LaPtZn in P-6m2 | WC | theoretical band gap Eg: 0.00 eV
Al2GaB2P5 in Cm, no. 8 | HSE06 | theoretical band gap Eg: 1.16 eV
Ca4PI5 in C2/m, no. 12 | PET-OMat-S (machine-learned potential) (remark: without LO-TO splitting) | top zone-centre optical mode: 258 1/cm
yttrium tantalate in C2/m, no. 12 | GGA-PBEsol | formation energy: -3.25 eV per atom [observed: YTaO4 (M' monoclinic, P2/c): formation enthalpy -2067 kJ/mol (powder, 298 K, oxide melt solution calorimetry with literature oxide enthalpies)]
CsK3Au2BiSb in Pm, no. 6 | r²SCAN | electron band mass: 0.35 m0
HfSnO4 in Cmmm | GGA-PBEsol | theoretical band gap Eg: 2.29 eV
Ga2Al2AsSb3 in R3m, no. 160 | r²SCAN+SOC | V/N: 27.6 Å3/atom
MgLi2SiTe4 in I-42m, no. 121, +2% uniaxial strain along [100], other dimensions held | MN12-L | theoretical direct gap Eg,dir: 1.792 eV
Ag3CoAl4 in P4/mmm, no. 123 | LDA (VWN) | density of states within about 0.2 eV of the Fermi energy: 0.431 states/eV per atom | spin polarization around the Fermi energy: -13.28 % | maximum spin magnetic moment on a single atom: 0.343 Bohr magnetons
TiMoCAs in P-6m2, no. 187, on the lattice of TiNbCAs | r²SCAN-L | density of states within about 0.2 eV of the Fermi energy: 0.462 states/eV per atom
Ba2HfZrSi2O10 in P-1, no. 2 | vdW-DF | formation energy: -3.33 eV per atom
ScFeO3 in Amm2, on the lattice of TiFeO3 | mBEEF | net magnetization: 1.00 μB per atom
MnFe2Ni in I4/mmm, no. 139 | GGA-PBEsol (remark: doubtful) | a-axis lattice constant: 3.455 Å | c-axis length: 7.150 Å | mass density: 8.770 g cm⁻³ | avg. NN distance rNN: 2.443 Å
MgRhAgGa in F-43m, no. 216 | PET-OMAD-S (machine-learned potential) | wavenumber of the lowest-lying optical phonon at the Brillouin zone centre (negative if imaginary): 114.8 1/cm
InCrO2 in R-3m, no. 166 | MACE-MPA-0 (machine-learned potential) | K0: 126 GPa
tellurium disulfide in R-3m, no. 166 | r²SCAN+rVV10 | V/N: 24.9 Å3/atom
InAl4P4N in R3m, no. 160 | PET-MAD-S 1.6+D3(BJ) (machine-learned potential) (remark: without LO-TO splitting) | top zone-centre optical mode: 720 1/cm
AgMn2GaTe4 in I-42m | MACE-MPA-0 (machine-learned potential) (remark: not the ground state; without LO-TO splitting) | top zone-centre optical mode: 179 1/cm
InGa5Se5S in Cm, at 1 GPa | HSE06+D3(BJ) | theoretical band gap Eg: 1.60 eV
Na2H2Cl3F in Pm | GGA-PBEsol (remark: doubtful: the cell and its end members may not have kept one structure) | mixing energy relative to NaHF2 and NaHCl2 in the Pnnm structure: 18.20 meV/atom
Sr2ScO4 in I4/mmm | HSE06 (remark: doubtful: the average over energy may be far from the value at the Fermi level itself, and can even change the other way) | density of states within about 0.2 eV of the Fermi energy: 0.771 states/eV per atom
Hf2SSe2Te in P3m1, no. 156 | optB88-vdW (remark: without LO-TO splitting) | top zone-centre optical mode: 288 1/cm
In3GaSb2As2 in Cm, no. 8 | SevenNet-l3i5 (machine-learned potential) | isotropic aggregate VS: 1.789 km/s | Debye temperature (elastic): 189.2 K
Zn2N in Pnnm, no. 58, on the lattice of Co2N | HSEsol | density of states within about 0.2 eV of the Fermi energy: 0.256 states/eV per atom